First-principles data

| Formula | Symmetry | System | Theory | Volume [Å³ per atom] | measured |
|---|---|---|---|---|---|
| MgMoN2 | P63/mmc | at 16 GPa | PBEsol | 9 | MgMoN2 (P63/mmc) at ambient pressure: volume 9.68 Å³/atom (298 K, diffraction) |
| zinc-blende CdS | F-43m, #216 | - | r2SCAN | 25 | volume 24.81 Å³/atom (diffraction) |
| LaYS$_{2}$ | P4/mmm, #123 | - | PBEsol | 23 | - |
| rhombohedral YOF | R-3m, #166 | - | SevenNet-0 (machine-learned potential) | 14 | volume 13.10 Å³/atom (diffraction) |
| D022 TaAl$_{3}$ | - | at a pressure of 6 GPa | r2SCAN | 15 | TaAl3 (I4/mmm) at ambient pressure: volume 15.75 Å³/atom (293 K, diffraction) |
| RhAgCu$_{2}$ | P3m1, #156 | - | r2SCAN | 14 | - |
| CsCl-type ScAg | - | at a pressure of 7.5 GPa | r2SCAN | 19 | ScAg (Pm-3m) at ambient pressure: volume 19.86 Å³/atom (diffraction) |
| LaCo$_{2}$B$_{2}$ | I4/mmm, #139 | +3% strain applied along the [001] axis | CHGNet 0.3.0 (machine-learned potential) | 13 | - |
| C15 TaV$_{2}$ | - | biaxial ε$_{∥}$ = +3%, (001) plane | PET-OMAD-S (machine-learned potential) | 15 | unstrained TaV2 (Fd-3m): volume 15.29 Å³/atom (diffraction) |
| Au | Fm-3m | - | PBEsol | 17 | volume 16.96 Å³/atom (diffraction) |
| NaSbF$_{6}$ | Fm-3m, #225 | at a pressure of 6 GPa | PET-OMAD-S (machine-learned potential) | 16 | NaSbF6 (Fm-3m) at ambient pressure: volume 17.13 Å³/atom (diffraction) |
| IrPd$_{3}$ | Pm-3m, #221 | - | PBE | 15 | - |
| PdPt$_{3}$ | Pm-3m, #221 | - | PET-OMAD-S (machine-learned potential) | 15 | - |
| MgO | Fm-3m | - | PBEsol | 9 | volume 9.28 Å³/atom (77 K, diffraction) |
| ZB InP | - | biaxial ε$_{∥}$ = +1%, (111) plane | GFN1-xTB (tight binding) | 27 | unstrained InP (F-43m): volume 25.03 Å³/atom (diffraction) |
| HgPb$_{3}$F$_{8}$ | Pm-3m, #221 | - | LDA | 16 | - |
| TiTaW$_{2}$ | P4/mmm, #123 | - | PBEsol | 16 | - |
| GaIn$_{2}$P$_{3}$ | P3m1, #156 | - | PBEsol | 24 | - |
| MoRu$_{2}$Al | Fm-3m, #225 | - | r2SCAN | 14 | - |
| rock-salt YS | - | biaxial ε$_{∥}$ = +0.8%, (001) plane | r2SCAN | 21 | unstrained YS (Fm-3m): volume 20.65 Å³/atom (diffraction) |
| TaNbN | P3m1, #156 | - | SevenNet-l3i5 (machine-learned potential) | 14 | - |
| WSi | Pm-3m | - | LDA | 14 | - |
| ordered Mg$_{0.5}$Zn$_{0.5}$O | P-4m2, #115 | biaxial ε$_{∥}$ = -1%, (100) plane | rigid-ion Morse (force field) | 12 | - |
| zinc-blende GaP | F-43m, #216 | - | LDA | 20 | volume 20.24 Å³/atom (diffraction) |